With DFT (PBEsol), we obtain for wurtzite CdSe in P63mc a cell volume per atom of 28 Å³/atom. As measured, it has a volume of 28.05 Å³/atom (diffraction).

Calculations on alpha-Ta2C in P-3m1 with r2SCAN meta-GGA yield a cell volume per atom of 14 Å³/atom. Experimentally, Ta2C (P-3m1) has a volume of 13.77 Å³/atom (293 K, diffraction).

Calculations on Si2N2O in Cmc21 (at 3 GPa) with PET-OMat-S (machine-learned potential) yield a cell volume per atom of 12 Å³/atom. In experiments on Si2N2O (Cmc21) at ambient pressure, the volume is 11.82 Å³/atom (diffraction).

Calculations on LiGa in Fd-3m with PET-OMat-S (machine-learned potential) yield a cell volume per atom of 15 Å³/atom. Experimentally, LiGa (Fd-3m) has a volume of 14.67 Å³/atom (diffraction).